r2SCAN gives Y2CaF8 (C2/m, monoclinic) an energy of formation of -4.4 eV per atom.
r2SCAN+rVV10 gives ScYAsTe (R3m, rhombohedral) an energy of formation of -1.6 eV per atom.
r2SCAN gives SrNi4Si4 (P42/nmc) an energy of formation of -0.5 eV per atom.
r2SCAN+rVV10 gives C12H8Br2GeN2 (C2/c, monoclinic) an energy of formation of -0.1 eV per atom.
r2SCAN gives Sc3Ti (Imm2) an energy of formation of 0.1 eV per atom.
r2SCAN+rVV10 predicts that Ta3CSe3 (R-3, rhombohedral) has an energy of formation of -0.8 eV per atom.
r2SCAN predicts that Al2Ag2Ba (P4/nmm, tetragonal) has an energy of formation of -0.2 eV per atom.
r2SCAN+rVV10 predicts that SnZnBa2Te5 (Cmc21, orthorhombic) has an energy of formation of -1.1 eV per atom.
r2SCAN predicts that BiAuPd3 (P21/m, monoclinic) has an energy of formation of -0.2 eV per atom.
r2SCAN+rVV10 predicts that C45H27EuO6 (P1) has an energy of formation of -0.2 eV per atom.
r2SCAN gives AgYPbS3 (C2/m, monoclinic) an energy of formation of -1.2 eV per atom.
r2SCAN gives Sn4Pd (P4/nbm, tetragonal) an energy of formation of -0.1 eV per atom. In the lab, Sn4Pd (Ccce) shows a formation enthalpy of -135 kJ/mol.
r2SCAN+U+rVV10 gives Ni5HgBr12 (C2/m, monoclinic) an energy of formation of -0.6 eV per atom.
r2SCAN gives Co2SrC2 (I4/mmm, tetragonal) an energy of formation of 0.0 eV per atom.
r2SCAN gives ZnNi13Ge8 (P3121, trigonal) an energy of formation of -0.3 eV per atom.
r2SCAN+rVV10 gives In2CuTe4 (C2/m, monoclinic) an energy of formation of -0.3 eV per atom.
r2SCAN gives Sn6Ru4Ce (I-42m, tetragonal) an energy of formation of -0.4 eV per atom.
r2SCAN predicts that ZnYAsO (R-3m, rhombohedral) has an energy of formation of -2.0 eV per atom.
r2SCAN gives BaMg2CoGa (P4/mmm) an energy of formation of -0.1 eV per atom.
r2SCAN+U gives Cr4OF11 (P1, triclinic) an energy of formation of -2.9 eV per atom.
r2SCAN+rVV10 gives C24H20CdN10O6 (P-1, triclinic) an energy of formation of -0.1 eV per atom.
r2SCAN+U predicts that Cu3BaNa4F12 (Im-3, cubic) has an energy of formation of -2.7 eV per atom.
r2SCAN+rVV10 predicts that C17H17ClO4 (P-1) has an energy of formation of -0.2 eV per atom.
r2SCAN gives Cs2H2SiP4O14 (P-1, triclinic) an energy of formation of -2.3 eV per atom.